Calculated properties

crystal	space group	case	method	volume per atom [Å^3/atom]	observed
In2Fe2Sr4O9	Fmmm, No. 69	-	PBE+U	16	-
Ta2NbN3	P-6	-1% biaxial strain in the (10-10) plane	PBEsol	11	-
zinc silicon nitride	P3m1, No. 156	-	PET-MAD-S 1.6 (machine-learned potential)	10	-
face-centered cubic cobalt	-	-	LDA	10	volume 11.17 Å³/atom (diffraction)
SnMg2SiN4	I-4, No. 82	biaxially strained by +3% in the (001) plane	PET-OMat-S+D3(BJ) (machine-learned potential)	12	-
Bi2Ba2O5	P21/c, No. 14	-	PBE	20	-
tetrataenite (NiFe)	-	-	PBE	11	volume 11.49 Å³/atom (diffraction)
FeTiLa2O6	P4/mmm, No. 123	-	MACE-MPA-0 (machine-learned potential)	12	-
molybdenum monoarsenide	I41md, No. 109	-	SevenNet-0 (machine-learned potential)	16	-
iron digermanide	Fmmm, No. 69	biaxially strained by -1% in the (001) plane	CHGNet 0.3.0 (machine-learned potential)	14	-
GaIn2N3	P-3m1, No. 164	biaxially strained by +1.5% in the (10-10) plane	GFN1-xTB (tight binding)	13	-
LaSr3Si8	R32, No. 155	-	RPBE	24	-
CsCl-type MnNi	-	-	MACE-MPA-0 (machine-learned potential)	13	volume 13.23 Å³/atom (diffraction)
ordered NiGe0.25Si0.75	P21, No. 4	pressure: 8 GPa	r2SCAN	12	-
Al4WTi	F222, No. 22	-	MACE-MPA-0 (machine-learned potential)	16	-
Ge3Si3N8	P-6	+3% biaxial strain in the (0001) plane	PET-OMAD-S (machine-learned potential)	12	-
Sc2LuLaO6	R32, No. 155	-	PBEsol	13	-
ordered Mg0.5Zn0.5O	R3m, No. 160	-	MACE-MPA-0 (machine-learned potential)	12	-
germanium disulfide	P42/mnm, No. 136	-	PBEsol	19	GeS2 (I-42d): volume 22.88 Å³/atom (diffraction)
Zr3HfC3N	R3m, No. 160	biaxially strained by +1.6% in the (11-20) plane	PET-OMat-S (machine-learned potential)	13	-
ZnNSe3	C2/m, No. 12	pressure: 4.5 GPa	PBE+D3(BJ)	18	-
NiPdGe2	Pmn21, No. 31	-	MACE-MPA-0 (machine-learned potential)	15	-
InGa3Al2N6	Cm	+3% biaxial strain in the (010) plane	PET-OMat-S (machine-learned potential)	13	-
Ge5Si	Imm2, No. 44	-	Tersoff (force field)	22	-